DFT results

crystal & space group & case & functional & remark & result & measured \\
\hline
InS (indium(II) sulfide) & P6$_3$/mmc & 2D form, layer number N = 1 & LDA & - & theoretical minimum direct band gap 1.801 eV & bulk InS (orthorhombic, Pnnm): smallest direct gap = 2.58 eV (single crystal, 10 K, optical absorption) \\
Pd$_2$Si (dipalladium silicide) & P31m & neutral interstitial H atom (H$_{i}$), periodic cell with 27 atoms & LDA & - & mean density of states in a window of roughly ±0.4 eV centred on E$_F$ 0.165 states/eV per atom & - \\
GeSi7 & R3 & neutral Si vacancy (site 1 of 3), 32-atom cell & PBEsol & - & average outward breathing displacement of the defect's nearest neighbours -0.410 Å; maximum host-atom displacement 1.049 Å & - \\
Pd-Ir compound PdIr & R$\bar{3}$m & (10$\bar{1}$1)-oriented surface, slab thickness = 7.1 Å & PBE & doubtful: it includes the strain energy of another functional's geometry & surface energy per unit area 1.95 J/m² & - \\
B$_6$N$_5$P & P31m & - & PBEsol & - & cell volume per atom 6.8 Å3/atom & - \\
InGaSe2 & R3m & - & LDA & doubtful: the gap is so narrow that the bands may be inverted & effective mass of electrons 0.05 m0 & - \\
ZnSiP$_2$ (zinc silicon diphosphide) & R3m & (11$\bar{2}$0)-oriented surface, slab thickness = 3.8 Å & PBE & - & electron affinity (EA) 4.29 eV & - \\
sodium arsenide (NaAs) & P2$_1$2$_1$2$_1$ & (100)-oriented surface, slab thickness = 5.9 Å & PBEsol & - & surface energy per unit area 0.47 J/m² & - \\